Calculated properties

crystal & space group & system & theory & remark & result & experiment \\
\hline
Mg2Y & P6/mmm & - & OFR2 & - & near-Fermi-level density of states (DOS, window half-width ≈ 0.2 eV) 0.850 states/eV per atom; average Fermi velocity 4.132 10⁵ m/s & - \\
HfPtSi & Imm2 & - & PBEsol & - & cell volume per atom 16.2 Å^3/atom & HfPtSi (Pnma): volume 15.91 Å³/atom (diffraction) \\
Si$_3$CSn$_2$ & Imm2, #44 & +1.5% (100) biaxial strain & r2SCAN & - & d$_{max}$ from C to its first coordination shell 2.327 angstrom; ε$_{zz}$ (z normal to the (100) plane) -1.234 % & - \\
Cd$_3$Pt$_4$Hg & I4/mmm, #139 & - & PET-OMAD-S (machine-learned potential) & - & lowest optical phonon frequency at Γ (imaginary shown as negative) 68.24 1/cm & - \\
AgSnBi & F-43m & - & PET-OMat-S (machine-learned potential) & without LO-TO splitting & ω$_{max}$(Γ) 104 1/cm & - \\
Cd$_2$Hg$_3$Te$_5$ & R3m, #160 & -1% (0001) biaxial strain & HSE06 & - & theoretical minimum direct band gap 0.410 eV & - \\
Rb$_2$PdF$_5$ & P4/mmm, #123 & under 7.5 GPa & SOGGA & - & cell volume per atom 15.4 Å^3/atom & - \\
MgHf$_4$Zn & P4/mmm, #123 & - & LDA & - & near-Fermi-level density of states (DOS, window half-width ≈ 0.4 eV) 0.784 states/eV per atom & - \\